With BEEF-vdW, we obtain for a nanosheet of SnAsSe$_{3}$ (180°-twisted bilayer with Se directly above non-interfacial Se) a work function Φ of 5.45 eV.
With SCAN, we obtain for CrFeIr$_{6}$ (P4/mmm, #123) (1/1 superlattice) an electronic DOS in a window of about ±0.4 eV centered on the Fermi energy of 0.682 states/eV per atom, an electron spin polarization in an energy window around E$_{F}$ of 37.17 % and a largest local magnetic moment (spin contribution) of 3.212 μ_B.
Calculations on SrCaO$_{2}$ (R$\bar{3}$m, #166) (2/2 superlattice) with MACE-MPA-0+D3(BJ) (machine-learned potential) yield a bulk modulus B$_{0}$ of 100 GPa.
With GGA-PBEsol, we obtain for Ag$_{2}$AlGaO$_{4}$ (R$\bar{3}$m, #166) (1/1 superlattice) a C44 of 18.17 GPa and a Poisson's ratio (Hill) of 0.346.
Calculations on SnSiO4 (Cmmm) with GGA-PBEsol yield a hole eff. mass (directional harmonic avg.) of 1.338 m_0.
Calculations on IrGa (Pnma) with PET-OMat-S (machine-learned potential) yield an E$_{f}$ of -0.30 eV atom⁻¹. Experimentally, IrGa (Pm-3m) has a formation enthalpy of -86.6 kJ/mol (298 K, direct synthesis calorimetry).
With MVS, we obtain for a nanosheet of Ni$_{2}$AsSe$_{2}$ (bilayer, parallel stacking, Se over As) an electronic DOS in a window of about ±0.2 eV centered on the Fermi energy of 0.474 states/eV per atom.
With GGA-PBEsol, we obtain for Ti$_{2}$Pd$_{2}$SiGe (Pmn2$_{1}$, #31) a mean atomic volume of 14.8 Å^3/atom.
With GGA-PBEsol, we obtain for Co$_{2}$Cu$_{3}$Pd$_{3}$ (Pmmm, #47) (1/1 superlattice) an E$_{f}$ of 0.07 eV atom⁻¹.
With GGA-PBEsol, we obtain for CsGdSe2 (R-3m) a hole eff. mass (directional harmonic avg.) of 0.390 m_0, a Voigt–Reuss–Hill shear modulus of 21.85 GPa, an E$_{VRH}$ of 54.81 GPa, a C11 of 65.93 GPa, a C12 of 18.71 GPa and a C13 of 23.39 GPa.
With AM05, we obtain for TiIrRhZn (F$\bar{4}$3m, #216) (remark: doubtful: it includes the strain energy of another functional's geometry) an E$_{f}$ of -0.72 eV atom⁻¹.
Calculations on LaAuCuGaSn (P4/nmm, #129) (1/1 superlattice) with r²SCAN yield an electronic DOS in a window of about ±0.4 eV centered on the Fermi energy of 0.449 states/eV per atom.
With MACE-MPA-0 (machine-learned potential), we obtain for BaSrO$_{4}$ (P$\bar{1}$, #2) (2/2 superlattice) an E$_{f}$ of -2.04 eV atom⁻¹.
Calculations on BaAg$_{2}$Al (Cmcm, #63) with GGA-PBEsol yield an electronic DOS in a window of about ±0.4 eV centered on the Fermi energy of 0.615 states/eV per atom.
With GGA-PBEsol, we obtain for chalcopyrite ZnSiSb$_{2}$ (remark: doubtful) a CBM effective mass of 0.14 m_0.
Calculations on a nanosheet of Mn$_{2}$SSe$_{2}$ (bilayer, one layer rotated by 180°, Se directly above S) with r²SCAN+rVV10 yield a magnetization M of 1.60 μB per atom.